Computed values

Crystal & Space group & System & measured & Method & Remark & Result \\
\hline
TiSiO4 & I41/a & - & - & HSE & - & calculated smallest direct gap 4.220 eV \\
As5 Au3 In2 & R3m & - & - & GGA-PBEsol & - & cell volume per atom 25 Å3/atom \\
Sn2Si5C & Cmm2 & - & - & PET-OMat-S (machine-learned potential) & - & elastic Debye temperature θ$_{D}$ 405.3 K \\
Ga2 Ge2 O7 & Fd$\bar{3}$m & - & - & MACE-MPA-0 (machine-learned potential) & - & cell volume per atom 10 Å3/atom \\
ZrSc2Al9 & P-3m1 & - & - & LDA & doubtful & energy relative to the composition-weighted average of ScAl$_{3}$ and ZrAl$_{3}$ in their Pm$\bar{3}$m forms -2.895 meV atom⁻¹ \\
Rh1 Sn2 & Fm$\bar{3}$m & +2% biaxial strain in the (001) plane & unstrained Rh1 Sn2 (I4/mcm): volume 19.25 Å³/atom (diffraction) & r²SCAN & - & cell volume per atom 22 Å3/atom \\
Cd1 O6 Sr5 & C2/m & - & - & r²SCAN & - & calculated smallest direct gap 3.282 eV \\
C2INO & P-1 & - & - & r2SCAN0 & - & calculated band gap 4.5 eV \\